Simulation summary

## ordered Sn$_{0.75}$Si$_{0.25}$S$_2$ (space group P$\bar{3}$m1), on the lattice of Sn3SiSe8
PBE+D3(BJ) results
electron effective mass: 0.22 m_e

## Hg$_2$Cd$_2$STe$_3$ (space group Pm), +1.2% biaxial strain in the (100) plane
DFT-PBEsol results
volume: 32.2 Å³/atom

## GaInY$_2$O$_6$ (space group R3)
DFT-PBE results
remark: doubtful
hole mass (harmonic mean over directions): 2.551 m_e

## hexagonal close-packed Ti, +2.25% uniaxial strain along [0001]
DFT-PBE results
remark: without LO-TO splitting
highest zone-center phonon: 171 cm-1

## SnGe2N4 (space group P21/m), -1.5% biaxial strain in the (100) plane, other dimensions held
DFT-r2SCAN results
energy relative to the unstrained cell: 8.409 meV/atom
mean in-plane stress, positive in tension: -6.245 GPa

## Al$_2$GaAs$_3$ (space group P3m1)
revPBE results
calculated band gap: 1.21 eV

## B-α SnCsI$_3$, +1.2% uniaxial strain along [111]
DFT-r2SCAN results
energy relative to the unstrained cell: 0.303 meV/atom
uniaxial stress, positive in tension: 0.167 GPa

## NiAs-type MnSe (space group P63/mmc), -0.5% uniaxial strain along [1-100]
PET-OMat-S (machine-learned potential) results
volume: 19.1 Å³/atom
experimental value: unstrained MnSe (P63mc): volume 24.70 Å³/atom (diffraction)